| Crystal | Symmetry | Case | Method | Remark | Highest phonon wavenumber at q = 0 (without LO–TO splitting) [cm-1] | experiment |
|---|---|---|---|---|---|---|
| ZnPbBi2 | No. 122 | using the ZnSnBi2 cell parameters | GGA-PBEsol | without LO-TO splitting | 183 | - |
| Pb3HgS2Te2 | No. 156 | - | r²SCAN | without LO-TO splitting | 224 | - |
| MnAg2AuS4 | No. 121 | (001)-plane biaxial strain: +0.5% | HSE | without LO-TO splitting | 328 | - |
| ICl3 | No. 2 | under 2 GPa pressure | HSE06+D3 | without LO-TO splitting | 368 | - |
| MgSnO3 | R3c | - | r²SCAN | without LO-TO splitting | 699 | - |
| Pd2Te2SeS | No. 6 | - | PET-OMat-S (machine-learned potential) | without LO-TO splitting | 232 | - |
| In5N2P2As | R3m | - | r²SCAN | without LO-TO splitting | 526 | - |
| NaMg2AlTe4 | No. 121 | - | PET-MAD-S 1.6 (machine-learned potential) | without LO-TO splitting | 307 | - |
| ZnN6 | No. 5 | - | GGA-PBEsol | without LO-TO splitting | 2220 | - |
| RbO2Cl | Cmcm | +0.5% biaxial strain in the (001) plane | GGA-PBEsol | without LO-TO splitting | 823 | - |
| wolframite-type MgMoO4 | - | -3.6% equibiaxial strain in (001), other strain components zero | GGA-PBEsol | without LO-TO splitting | 935 | - |
| wurtzite-stannite Cu2CdSiS4 | - | +1.5% axial strain along [010] at fixed cross-section | r²SCAN | without LO-TO splitting | 510 | - |
| ZrTiVN3 | No. 149 | - | GGA-PBEsol | without LO-TO splitting | 619 | - |
| BaCa2O3 | No. 71 | using the BaSr2O3 cell parameters | r²SCAN | without LO-TO splitting | 333 | - |
| MgLaNO | No. 123 | - | GGA-PBEsol | without LO-TO splitting | 483 | - |
| NbMo2Se2Te4 | P3m1 | at 4.5 GPa | rVV10 | without LO-TO splitting | 290 | - |
| Bi2Br4ICl | No. 8 | - | r2SCAN+D3(BJ) | without LO-TO splitting | 203 | - |
| BeZn4S3Te2 | No. 160 | (10-10)-plane biaxial strain: +1% | HSE | without LO-TO splitting | 511 | - |
| RbTlSe | No. 160 | - | DFT-LDA | without LO-TO splitting | 139 | - |
| HfSnSe2Te2 | No. 164 | -3.6% axial strain along [0001] at fixed cross-section | HSE06+D3(BJ) | without LO-TO splitting | 258 | - |
| Cs2KMoBrF5 | No. 107 | - | CHGNet 0.3.0+D3(BJ) (machine-learned potential) | without LO-TO splitting | 507 | - |
| Hf4GaPb | No. 97 | using the Hf4AlPb cell parameters | r²SCAN | without LO-TO splitting | 241 | - |
| wurtzite CdTe | - | (11-20)-plane biaxial strain: +0.75% | GGA-PBEsol | without LO-TO splitting | 143 | unstrained CdTe (F-43m): highest zone-centre phonon 141 cm⁻¹ (Raman scattering) |
| MgScTi | No. 107 | - | GGA-PBEsol | without LO-TO splitting | 255 | - |
| ScZr2MgN | No. 123 | - | DFT-LDA | without LO-TO splitting | 552 | - |
| BaNi3 | No. 166 | -1% [0001] uniaxial strain | PET-OMat-S (machine-learned potential) | without LO-TO splitting | 254 | - |
| FeCd2Ag | P4/mmm | +3% biaxial strain in the (001) plane, other dimensions held | HSE | without LO-TO splitting | 157 | - |
| NbSi2 | No. 63 | - | HSE | without LO-TO splitting | 446 | - |
| ZnAlBiS | No. 160 | - | GGA-PBEsol | without LO-TO splitting | 399 | - |
| LiTiRuBi | No. 216 | - | optPBE-vdW | without LO-TO splitting | 362 | - |
| Ta4ON | No. 119 | - | GGA-PBEsol | without LO-TO splitting | 605 | - |
| RuPdNi2 | No. 123 | - | HSE | doubtful: a missing or small moment may come from starting with too little spin, or none; without LO-TO splitting | 254 | - |